Calculated properties

According to r²SCAN, the (001) face of triclinic GaMgF$_{5}$ in No. 1 has an E$_{surf}$ of 0.58 J/m^2.
According to r2SCAN+U+rVV10, orthorhombic TiAlLiO$_{4}$ in No. 74 has a D$_{calc}$ of 3.56 g/cm³ and a decomposition energy ΔE$_{d}$ (compound minus competing phases) of 41 meV per atom.
According to an independent-particle absorption spectrum with spin-orbit coupling (r2SCAN, with HSE06's shift), tetragonal CdHgMg$_{2}$Se$_{4}$ in No. 121 (gap: HSE06, wavelength: 589, thickness: 500) has a calculated energy of the absorption threshold above the fundamental gap, including spin–orbit interaction of 0.07 eV, a refractive index at 589 nm including spin-orbit coupling of 2.67 and a SOC-included refractive-index anisotropy Δn at 589 nm of 0.025.
According to r²SCAN, HfZr3O in P-1 has a net magnetization of 0.00 μ_B/atom.
At the HSE level, NaAcS2 in R-3m shows a calculated energy band gap of 3.65 eV.
According to HSE, 3R-molybdenum(IV) selenide has a calculated energy band gap of 1.35 eV. When MoSe2 (R3m) is measured, the optical gap is 1.54 eV (nanostructure, 1 layer, photoluminescence).
According to r²SCAN, orthorhombic Nb$_{3}$C in No. 59 has an intermediate-to-maximum principal plasma frequency ratio of 0.89, an α$_{sol}$ (flat surface) of 42 %, a visible light transmission (VLT) at 10 nm film thickness of 17 %, a plasmonic FOM (−Re ε/Im ε) at 633 nm of 0.00, an optical reflectivity at a wavelength of 633 nm of 56 % and an absolute reflectance anisotropy between polarizations at 633 nm of 8 points.
At the r²SCAN level, orthorhombic Sr(N$_{3}$)$_{2}$ (strontium diazide) in No. 70 shows a modulus of rigidity of 19 GPa and a Young's modulus of 50 GPa.
According to r2SCAN+U, orthorhombic FeMg$_{3}$Si$_{2}$O$_{8}$ in No. 26 has a volume per atom of 10.5 A^3/atom.
At the the Bethe-Salpeter equation for an X-ray absorption spectrum (on r2SCAN's bands) level, Sc2SeS2 in Fddd (element: S) shows a BSE-calculated cross-section σ at the first peak of the sulfur K-edge NEXAFS spectrum of 0.18 Mb.
At the r²SCAN level, the (010) face of monoclinic Er$_{2}$K$_{2}$B$_{2}$SeO$_{10}$ in No. 14 shows an E$_{surf}$ of 0.70 J/m^2.
According to r²SCAN, trigonal Mn$_{2}$TmO$_{6}$ in No. 162 (remark: 4f moments left out) has a net magnetization of 0.56 μ_B/atom.